UCoAs2 (P4/nmm): calculated and measured properties

Lattice constant c. Calculations give 8.809 Å with DFT-PBEsol. Measurements give 9.149 Å (diffraction).

Volume. Calculations give 16.86 Å³/atom with DFT-PBEsol, 18.12 Å³/atom with DFT-r2SCAN, 17.85 Å³/atom with MACE-MPA-0 (machine-learned potential), 17.7 Å³/atom with DFT-PBE and 17.64 Å³/atom with CHGNet 0.3.0 (machine-learned potential). Measurements give 17.95 Å³/atom (diffraction).

Lattice constant a. Calculations give 3.913 Å with DFT-PBEsol. Measurements give 3.962 Å (diffraction).

Net moment. Calculations give 0.402 μB/atom with DFT (LDA), 0 μB/atom with DFT-PBE, 0.291 μB/atom with MS-B86bl, 0.145 μB/atom with DFT-r2SCAN, 0.651 μB/atom with DFT-HSE06 and 0.48 μB/atom with DFT-PBEsol. Measurements give 0.45 μB (saturation moment per atom).